First-principles data

Q: What does the RPA on formation and cohesion (on r²SCAN's orbitals) give for ZnGa2GeN4 in I-42m?
A: The E_f (RPA) is -0.47 eV/atom and the cohesive energy E_coh from ACFDT-RPA is 4.16 eV/atom.

Task: estimate the r2SCAN result for Mn₂Rh₃Al in #65.
Answer: net magnetic moment μ 0.0 Bohr magnetons per atom

Task: estimate the r2SCAN result for CuMg₂GaS₄ in #121.
Answer: crystallographic density Dx 3.13 g cm⁻³, energy above the convex hull of competing phases 38 meV atom⁻¹ and cohesive energy (E_coh) 3.90 eV/atom

Task: estimate the r2SCAN result for Fe₃PbGe₂ in #65.
Answer: crystallographic density Dx 8.82 g cm⁻³, energy above the convex hull of competing phases 192 meV atom⁻¹, cohesive energy (E_coh) 3.95 eV/atom and density of states at the Fermi level 0.33 per eV per atom

Q: What does r2SCAN give for TlO(OH) in #31?
A: The net magnetic moment μ is 0.0 Bohr magnetons per atom.

Q: What does G0W0 with the Wannier-Mott model (from r²SCAN) give for BaB4S7 in Pmn21 (remark: with the binding by the Wannier-Mott model)?
A: The theoretical optical gap E_opt from G_0W_0 plus the Bethe-Salpeter equation is 4.13 eV and the lowest direct exciton energy (G0W0+BSE) is 4.13 eV.

Q: What does the RPA on formation and cohesion (on r²SCAN's orbitals) give for CuPdS₂ in #131?
A: The E_f (RPA) is -0.269 eV/atom and the cohesive energy E_coh from ACFDT-RPA is 3.34 eV/atom.

Task: estimate the rev-vdW-DF2 result for C2Cl4F2 in P21/c.
Answer: net magnetic moment μ 0.0 Bohr magnetons per atom

Task: estimate the G0W0 with the Wannier-Mott model (from r²SCAN) result for Hg₂Cd₂ZnSe₅ in #5 (remark: with the binding by the Wannier-Mott model).
Answer: theoretical optical gap E_opt from G_0W_0 plus the Bethe-Salpeter equation 0.93 eV and lowest direct exciton energy (G0W0+BSE) 0.93 eV

Task: estimate the r2SCAN result for TiAl₂(118) surface in #141.
Answer: WF 4.3 eV

Q: What does r2SCAN give for GeSi7 in P-43m?
A: The V/N is 20 A^3/atom.

Q: What does r2SCAN give for BaNd₂Mn₂O₇ in #139?
A: The crystallographic density Dx is 6.90 g cm⁻³, the energy above the convex hull of competing phases is 5 meV atom⁻¹ and the density of states at the Fermi level is 0.08 per eV per atom.

Task: estimate the PBEsol+DMFT at 600 K with U = 3 eV and a fixed double counting result for Zr₃Cu₃O in #227 (u: 3.0, double counting: fixed, bands: pbesol, kelvin: 600).
Answer: magnetic-ion share of the DMFT DOS at the gap edge where that share is smaller (0 if gapless or if a wide band sets the gap) 0.00 %

Q: What does HSE06 give for Zn₅SeS₄ in #119?
A: The theoretical energy gap is 3.0 eV.

Q: What does r²SCAN+rVV10 give for Ca₂BiO₂(AsO₄) in #36?
A: The formation energy per atom is -2.4 eV/atom.

Q: What does r2SCAN give for Nb₅B₆(101) surface in #65?
A: The surface energy γ is 3.0 J/m².

Q: What does r2SCAN give for zinc-blende InSb(311) surface in #216?
A: The surface energy γ is 0.5 J/m².

Q: What does r²SCAN+DMFT at 600 K with a fixed double counting, paramagnetic give for FeSiB in #63 (double counting: fixed, bands: r2scan, kelvin: 600)?
A: The charge gap of the paramagnetic DMFT solution is 0.0 eV.

Q: What does r²SCAN+DMFT at 600 K, paramagnetic give for Sr2FeO3Br in P4/nmm (double counting: following, kelvin: 600)?
A: The charge gap of the paramagnetic DMFT solution is 2.1 eV, the largest long-lived local moment along one axis in paramagnetic DMFT is 4.64 μ_B and the max. local √⟨m_z²⟩ (DMFT) is 4.67 μ_B.

Task: estimate the r²SCAN+U result for Li2MnWO6 in R3.
Answer: formation energy per atom -2.2 eV/atom

Q: What does r²SCAN+rVV10 give for Rb₂BaCl₆ in #2?
A: The incompressibility is 20 GPa.

Task: estimate the r²SCAN+U result for TlBa₂Cr₂F₁₁ in #139.
Answer: V/N 17 A^3/atom

Task: estimate the HSE06 result for Cs₄Co₃F₁₀ in #64.
Answer: V/N 19 A^3/atom
In the lab, it shows a volume of 18.42 Å³/atom (293 K, diffraction).

Q: What does r2SCAN give for Mo₂Ni₃Ge in #166?
A: The crystallographic density Dx is 9.83 g cm⁻³, the cohesive energy (E_coh) is 5.03 eV/atom and the density of states at the Fermi level is 0.64 per eV per atom.